PET-OMat-S (machine-learned potential) run on Ti5Zn2 (C2/m, monoclinic) finished: average volume per atom = 16.3 Å³ per atom
DFT-r2SCAN run on Ti4CoNi3Si4 (Pm, monoclinic), -3% strain applied along the [010] axis finished: average volume per atom = 12.8 Å³ per atom
r²SCAN+rVV10 run on TaTiPtSe6 (Cm) finished: average volume per atom = 22.6 Å³ per atom
r²SCAN+D3(BJ)-ATM run on Sc3Ga2Al2N7 (R3m), +1.2% uniaxial strain along [11-20] finished: average volume per atom = 9.9 Å³ per atom
DFT-HSE06 run on Zr3AlN (Cmcm, orthorhombic), +1.5% strain applied along the [001] axis finished: average volume per atom = 17.5 Å³ per atom
DFT-PBEsol run on CsGeSbI6 (P312, trigonal) finished: average volume per atom = 48.4 Å³ per atom
PET-OMat-S (machine-learned potential) run on Sc2CrCu9 (P4/mmm) finished: average volume per atom = 13.9 Å³ per atom
PET-OMat-S (machine-learned potential) run on PtPd6Ag (P4/mmm, tetragonal) finished: average volume per atom = 15.6 Å³ per atom
PET-OMat-S (machine-learned potential) run on Sr3Al2Sn4 (C2/m, monoclinic) finished: average volume per atom = 30.1 Å³ per atom
OFR2 run on SrAg6As2 (P4/mmm, tetragonal), external pressure of 6 GPa finished: average volume per atom = 18.3 Å³ per atom
MS2 run on BaAu2Al2 (I4/mmm, tetragonal), external pressure of 0.5 GPa finished: average volume per atom = 22.8 Å³ per atom
DFT-PBEsol run on SrTiP2O8 (P-3m1) finished: average volume per atom = 13.0 Å³ per atom [observed: SrTiP2O8 (C2/c): volume 12.90 Å³/atom (293 K, diffraction)]
PET-OMAD-S (machine-learned potential) run on orthorhombic Ni4B3, external pressure of 3 GPa finished: average volume per atom = 8.1 Å³ per atom [observed: Ni4B3 (Pnma) at ambient pressure: volume 8.36 Å³/atom (diffraction)]
MACE-MPA-0+D3(BJ) (machine-learned potential) run on Sr4Te3 (R-3m, rhombohedral), -1.6% strain applied along the [1-100] axis finished: average volume per atom = 39.9 Å³ per atom
DFT-r2SCAN run on Ga2B2N3As (R3m, rhombohedral) finished: average volume per atom = 10.7 Å³ per atom
PET-MAD-S 1.6 (machine-learned potential) run on barium zinc oxide (P3_121, trigonal), under biaxial strain of -2.4% in the (10-10) plane finished: average volume per atom = 16.4 Å³ per atom [observed: unstrained BaZnO2 (P3121): volume 16.84 Å³/atom (diffraction)]
DFT-PBEsol run on In3BN2P2 (P3m1), at 3 GPa finished: average volume per atom = 16.3 Å³ per atom
DFT-r2SCAN run on YSc2In2N5 (I4/mmm, tetragonal) finished: average volume per atom = 12.7 Å³ per atom
DFT (LDA) run on LiLaO2 (P4/nmm, tetragonal) finished: average volume per atom = 13.9 Å³ per atom
DFT-r2SCAN run on Ba2TiRuO6 (P4/mmm, tetragonal), P4/mmm ordering, 67% unlike pairs finished: average volume per atom = 12.7 Å³ per atom
DFT-PBEsol run on KSc2NbO6 (C2/m, monoclinic) finished: average volume per atom = 12.4 Å³ per atom
r²SCAN+D3(BJ) run on fcc argon (remark: doubtful) finished: average volume per atom = 37.1 Å³ per atom
DFT-r2SCAN run on BaCu2O2 (I4_1/amd, tetragonal) finished: average volume per atom = 16.5 Å³ per atom [observed: volume 16.48 Å³/atom (diffraction)]
DFT-PBEsol run on cubic trisilicon tetranitride, under biaxial strain of +1.5% in the (111) plane finished: average volume per atom = 8.5 Å³ per atom [observed: unstrained Si3N4 (P63/m): volume 10.42 Å³/atom (diffraction)]